First-principles data

crystal & symmetry & system & functional & remark & result & experiment \\
\hline
AlSc$_{2}$Cu$_{3}$O$_{6}$ & C2/m, monoclinic & - & LDA & doubtful & hole eff. mass (directional harmonic avg.) 3.106 m₀ & - \\
Mo$_{3}$WS$_{3}$Se$_{5}$ & P3m1, trigonal & biaxially strained by +3% in the (0001) plane & PBE+D3(BJ) & - & hole eff. mass (directional harmonic avg.) 0.822 m₀; elastic strain energy 24.43 meV/atom; mean biaxial stress (tension positive) 6.695 GPa & - \\
MoWO$_{6}$ & P4cc, tetragonal & biaxially strained by -2.25% in the (001) plane & LDA & doubtful & hole eff. mass (directional harmonic avg.) 0.956 m₀ & - \\
Sn$_{3}$GeO$_{4}$ & Cm, monoclinic & - & rev-vdW-DF2 & - & hole eff. mass (directional harmonic avg.) 1.004 m₀ & - \\
alpha-GeS & - & - & rev-vdW-DF2 & - & hole eff. mass (directional harmonic avg.) 0.527 m₀ & hole mass 2.44 m_e (orthorhombic layered, along c, 77 K, ARPES) \\
rutile SnO2 & P42/mnm & -0.8% biaxial strain in the (001) plane & GGA-PBE & - & hole eff. mass (directional harmonic avg.) 1.442 m₀; elastic strain energy 1.349 meV/atom; mean biaxial stress (tension positive) -2.169 GPa & - \\
W$_{2}$Se$_{3}$Te & - & 2D sheet & GGA-PBE & doubtful: the k-points may have missed a band edge, or a crossing of bands & hole eff. mass (directional harmonic avg.) 0.465 m₀ & - \\
SnGeSi$_{4}$N$_{8}$ & Pm, monoclinic & - & r²SCAN & - & hole eff. mass (directional harmonic avg.) 1.197 m₀ & - \\
rock-salt YbS & Fm$\bar{3}$m, cubic & - & GGA-PBE & 4f levels left out & hole eff. mass (directional harmonic avg.) 0.425 m₀ & - \\
Hf3SnO8 & P-4m2 & at 6 GPa & GGA-PBEsol & - & hole eff. mass (directional harmonic avg.) 1.467 m₀ & - \\
Zn$_{4}$CdS$_{5}$ & R3m, rhombohedral & biaxially strained by +2.4% in the (10$\bar{1}$0) plane & GGA-PBEsol & - & hole eff. mass (directional harmonic avg.) 0.502 m₀; elastic strain energy 8.522 meV/atom; mean biaxial stress (tension positive) 2.933 GPa & - \\
InNaO$_{2}$ & R$\bar{3}$m, rhombohedral & biaxially strained by +2.4% in the (0001) plane & GGA-PBE & doubtful & hole eff. mass (directional harmonic avg.) 3.304 m₀ & - \\